Simulation summary

Q: What does rMS-RPBEl give for Ta₃In (P4/mmm, #123) (+1.6% [001] uniaxial strain)?
A: The atomic volume is 18.7 Å³ per atom.

Task: estimate the PBEsol result for InAl3Sb4 (P3m1).
Answer: atomic volume 30.4 Å³ per atom

Task: estimate the vdW-DF-cx result for MgRh₆Si₄ (P6̄m2, #187).
Answer: atomic volume 14.2 Å³ per atom

Q: What does SevenNet-l3i5 (machine-learned potential) give for Ba₂CrTaO₆ (Fm3̄m, #225) (remark: not the ground state)?
A: The atomic volume is 13.6 Å³ per atom.

Q: What does HISS give for IrCuAl₂ (Cmme, #67)?
A: The atomic volume is 13.2 Å³ per atom.

Task: estimate the PBEsol result for Ba₂SrCaTe₄ (I4/mmm, #139).
Answer: atomic volume 38.1 Å³ per atom

Q: What does PBEsol give for Ag₂GeTe₃ (Imm2, #44)?
A: The atomic volume is 30.3 Å³ per atom.

Task: estimate the PBEsol result for SnGeHgO₂Cl₂ (Cm, #8) (remark: doubtful).
Answer: atomic volume 20.1 Å³ per atom

Task: estimate the rVV10 result for Y₂In₂Se₅S (Cm, #8).
Answer: atomic volume 28.9 Å³ per atom

Task: estimate the HSE06 result for In2Ga2PAs3 (P3m1) (at 4 GPa).
Answer: atomic volume 23.7 Å³ per atom

Q: What does rVV10 give for CuAl (Cmme, #67)?
A: The atomic volume is 13.8 Å³ per atom.
Measurements on CuAl (C2/m) find a volume of 14.03 Å³/atom (diffraction).

Task: estimate the HSE06 result for Fe₂CoNiPd₄P₄ (I4̄2m, #121).
Answer: atomic volume 12.3 Å³ per atom

Task: estimate the PBEsol result for Eu2FeH6 (Fm-3m).
Answer: atomic volume 10.0 Å³ per atom

Task: estimate the HSE06 result for Pd₄AuIn (C2/m, #12) (12 GPa).
Answer: atomic volume 15.1 Å³ per atom

Q: What does PBEsol give for ZnHg4Se5 (I-4)?
A: The atomic volume is 27.4 Å³ per atom.

Q: What does PET-OMAD-S (machine-learned potential) give for Pd₄Zn₂CdSn (P4/mmm, #123) (remark: doubtful: it relaxed to a cell whose proportions differ from the given one's by over 8%)?
A: The atomic volume is 15.4 Å³ per atom.

Q: What does r²SCAN+rVV10 give for Pb₂Sn₂HgS₅ (Cm, #8) (under biaxial strain of +0.75% in the (010) plane)?
A: The atomic volume is 25.4 Å³ per atom.

Task: estimate the r²SCAN result for Zr₄AgCu (Cmmm, #65).
Answer: atomic volume 20.4 Å³ per atom

Q: What does N12 give for InGa₂As₃ (P6₃mc, #186)?
A: The atomic volume is 24.4 Å³ per atom.

Task: estimate the PBEsol result for LiCa₂AgCl₆ (R3, #146).
Answer: atomic volume 23.7 Å³ per atom

Q: What does r²SCAN+SOC give for In₅N₄P (R3m, #160) (5 GPa)?
A: The atomic volume is 16.7 Å³ per atom.

Q: What does HSE06 give for CrB-type YSi?
A: The atomic volume is 21.5 Å³ per atom.

Task: estimate the r²SCAN-L result for Al2Ga2SbAs3 (Pmm2) (+1.5% biaxial strain in the (001) plane).
Answer: atomic volume 24.8 Å³ per atom

Q: What does PBEsol give for Cu₂CdSiS₄ (Pmn2₁, #31)?
A: The atomic volume is 18.7 Å³ per atom.
In the lab, it shows a volume of 19.24 Å³/atom (diffraction).

Q: What does PBEsol give for Pb₂Si (I4̄m2, #119)?
A: The atomic volume is 33.3 Å³ per atom.

Task: estimate the BEEF-vdW result for TiWSSe₃ (P3m1, #156).
Answer: atomic volume 22.1 Å³ per atom

Q: What does PBEsol give for KAuP₂ (Cm, #8)?
A: The atomic volume is 25.7 Å³ per atom.

Task: estimate the HSE06 result for Mg₇S₂Se₃Te₂ (R3m, #160).
Answer: atomic volume 27.2 Å³ per atom

Q: What does PBEsol give for Ge₄SeTe₃ (Cmmm, #65)?
A: The atomic volume is 24.7 Å³ per atom.

Q: What does r²SCAN0 give for VAsP (C2/m, #12)?
A: The atomic volume is 14.4 Å³ per atom.

Q: What does MS-B86bl give for Zr2CrAu (Fm-3m) (remark: doubtful: a missing or small moment may come from starting with too little spin, or none)?
A: The atomic volume is 18.2 Å³ per atom.

Task: estimate the HSE06 result for Ga₆NPSb₄ (Pmm2, #25).
Answer: atomic volume 23.8 Å³ per atom